orthorhombic Nb₂WMo₂ in Cmcm, no. 63
functional: r2SCAN
DOS at E_F: 0.52 per eV per atom

monoclinic Ag₂Au₃Ga₂ in C2/m, no. 12
functional: r2SCAN
DOS at the Fermi level (SOC included): 0.27 per eV per atom

trigonal La₃Pt₄In₂Ge₂ in P3̄m1, no. 164
functional: r2SCAN
R(450 nm): 41 %
R(550 nm): 51 %
R(633 nm): 54 %
R(650 nm): 55 %

rhombohedral Ir in R3̄m, no. 166, 193Ir Mössbauer spectrum
functional: r2SCAN
Ir isomer shift relative to Ir metal: 0.50 mm/s

tetragonal Ba₂Au₃GaSn₄ in P4̄m2, no. 115
functional: r2SCAN
NN Au–Sn separation: 2.74 angstrom
NN Ga–Sn separation: 2.81 angstrom
NN Ba–Sn separation: 3.66 angstrom

anatase-type SnO₂ in I4₁/amd, no. 141
functional: r2SCAN
average volume per atom: 13.6 A^3/atom
lab value: SnO2 (P42/mnm): volume 11.92 Å³/atom (diffraction)

trigonal RbPbScBr₆ in P3̄1c, no. 163
functional: r²SCAN+rVV10
conduction-band effective mass: 37.00 m0

orthorhombic Ni₆PtCu₅ in Immm, no. 71
functional: r2SCAN
n(Ni 3d) per atom summed over filled states: 8.9
mean energy of the filled nickel 3d states measured from the Fermi level: -1.67 eV
n(Pt 5d) per atom summed over filled states: 9.1
mean energy of the filled platinum 5d states measured from the Fermi level: -4.02 eV
n(Cu 3d) per atom summed over filled states: 9.7
mean energy of the filled copper 3d states measured from the Fermi level: -2.98 eV